Simulation summary

When CeNiC2 (Amm2) is calculated with RPBE, the C33 is 215 GPa, the C44 is 100 GPa and the C66 is 61.7 GPa.
When hexagonal holmium manganite (P63cm, No. 185) is calculated with vdW-DF2, the C33 is 291 GPa, the C44 is 88.8 GPa and the C66 is 55.8 GPa.
Experimentally, LiYF4 (I41/a) has a C33 of 156 GPa (single crystal), a C44 of 40.9 GPa (tetragonal, single crystal, 298 K) and a C66 of 17.7 GPa (ultrasonic). When LiYF4 (yttrium lithium fluoride) (I41/a, No. 88) is calculated with HSEsol, the C33 is 176 GPa, the C44 is 42.6 GPa and the C66 is 24.9 GPa.
We ran AM05 on sperrylite (platinum diarsenide) and found that its C33 is 325 GPa, its C44 is 74.3 GPa and its C66 is 74.3 GPa.
When AgGaS2 (I-42d) is measured, the C33 is 75.8 GPa (tetragonal, single crystal, 298 K), the C44 is 24.9 GPa (average of published measurements) and the C66 is 30.8 GPa (tetragonal, single crystal, 298 K). When chalcopyrite AgGaS2 (I-42d) is calculated with PBEsol, the C33 is 85.4 GPa, the C44 is 27.0 GPa and the C66 is 35.8 GPa.
In experiments on Mg2Ge (Fm-3m), the C44 is 46.5 GPa (sound velocities). We ran MS2 on antifluorite magnesium germanide and found that its C33 is 119 GPa, its C44 is 46.9 GPa and its C66 is 46.9 GPa.
When γ-germanium nitride is calculated with r²SCAN, the C33 is 404 GPa, the C44 is 244 GPa and the C66 is 244 GPa.
When zirconium nickel tin half-Heusler is calculated with r²SCAN+D3, the C33 is 266 GPa, the C44 is 75.6 GPa and the C66 is 75.6 GPa.